DFT results

* In₂Na₂GeS₆ (Cc, No. 9): mBJ theoretical band-gap energy 3.49 eV; vs measured: band gap 3.17 eV (powder, 298 K, UV-vis diffuse reflectance)
* GaAs (P63/mmc): LAK theoretical band-gap energy 0.00 eV; vs measured: GaAs (F-43m): band gap 1.35 eV (direct)
* MoSeTe (P-6m2, No. 187): GW (G0W0@PBE) (remark: doubtful) theoretical band-gap energy 0.80 eV
* Al₃In₂P₃As₂ (R3m, No. 160), under biaxial strain of +2.4% in the (0001) plane: PW91 theoretical band-gap energy 1.21 eV
* TaCu₃As₂I₂ (Imm2, No. 44): DFT (PBE) theoretical band-gap energy 0.00 eV
* NiCoMn₂Ge₂ (P-6m2, No. 187), under biaxial strain of -1.5% in the (0001) plane: DFT (PBEsol) theoretical band-gap energy 0.00 eV
* Al₂GaInSb₄ (P1, No. 1), P1 ordered phase, 58% dissimilar pairs: DFT (PBE) theoretical band-gap energy 0.23 eV
* AlGaIn₄N₆ (Cm, No. 8), +1% uniaxial strain parallel to [001]: DFT (PBE) theoretical band-gap energy 0.39 eV
* ZrSSe, sheet: PBEsol+SOC theoretical band-gap energy 0.56 eV
* AlBiO₃ (R3m, No. 160), under biaxial strain of +1.2% in the (0001) plane: DFT-LDA theoretical band-gap energy 2.49 eV
* MoWSe₂Te₂ (P3m1, No. 156), -0.75% uniaxial strain parallel to [11-20]: GW (G0W0@PBE) theoretical band-gap energy 0.95 eV
* Nb2WMoSe8 (Imm2), -1.5% biaxial strain in the (010) plane: GFN1-xTB (tight binding) theoretical band-gap energy 0.00 eV
* CuPt-ordered GaInAs₂ (R3m, No. 160), +1% biaxial strain parallel to (0001), zero out-of-plane strain: HSE06 hybrid DFT theoretical band-gap energy 0.16 eV; vs measured: unstrained Ga0.5In0.5As (alloy, F-43m): band gap 0.81 eV
* Li₆NBr₃ (I4/m, No. 87), -4.5% uniaxial strain parallel to [100]: HSE06@PBE theoretical band-gap energy 3.40 eV
* Nb₃CN₂ (P-3m1, No. 164), under biaxial strain of +2.4% in the (0001) plane: DFT (PBE) theoretical band-gap energy 0.00 eV
* Nb₂Ti₃N₅ (R-3m, No. 166), using the Hf₃Nb₂N₅ cell parameters: DFT (PBEsol) theoretical band-gap energy 0.00 eV
* FeBiI (Pmn21), -1.5% uniaxial strain along [001]: DFT (PBEsol) theoretical band-gap energy 0.00 eV
* Zn₂CdMg₃Te₆ (P3m1, No. 156): HSE06@PBE theoretical band-gap energy 1.78 eV
* AlBP₂ (P3m1, No. 156): HSEsol theoretical band-gap energy 0.00 eV
* PTaO₄ (Cmcm, No. 63): r²SCAN+D3(BJ)-ATM theoretical band-gap energy 0.00 eV
* MoW₃Te₈ (P-6m2, No. 187), -2.4% uniaxial strain parallel to [11-20]: HSE06@PBE theoretical band-gap energy 1.06 eV
* TaNb₂TiC₄ (P2/m, No. 10), under biaxial strain of +0.8% in the (010) plane: DFT (PBE) theoretical band-gap energy 0.00 eV
* NbGe2 (Pnma): DFT (PBE) theoretical band-gap energy 0.00 eV; vs measured: NbGe2 (phase not stated): band gap 0 eV (metallic, no gap)
* RuSrO₃ (Pnma, No. 62), under biaxial strain of -2.4% in the (100) plane: DFT (PBEsol) theoretical band-gap energy 0.00 eV; vs measured: unstrained RuSrO3 (Pnma): band gap 0 eV (a metal, no gap)
* HgZnCd₄Mg₂Te₈ (Imm2, No. 44), under biaxial strain of +2% in the (001) plane: RPBE theoretical band-gap energy 0.82 eV
* Si₈Ge₇C (F-43m, No. 216), +2% biaxial strain parallel to (001), zero out-of-plane strain: GFN1-xTB (tight binding) theoretical band-gap energy 0.00 eV
* InLiSe₂ (P3m1, No. 156): HSE06 hybrid DFT theoretical band-gap energy 0.90 eV; vs measured: InLiSe2 (orthorhombic, Pna21): band gap 2.86 eV (direct)
* Ga₃PSb₂ (Imm2, No. 44), using the Ga₃PAs₂ cell parameters: r2SCAN meta-GGA theoretical band-gap energy 0.52 eV
* Al₆WTi (Cmmm, No. 65): r2SCAN meta-GGA theoretical band-gap energy 0.00 eV
* LiBaBi (P-62m), +2% uniaxial strain along [0001], other dimensions held: DFT (PBEsol) theoretical band-gap energy 0.53 eV
* SiHfCN (P4/mmm, No. 123): DFT (PBEsol) theoretical band-gap energy 0.00 eV
* Au4PbGeP4 (Amm2): DFT (PBE) theoretical band-gap energy 0.00 eV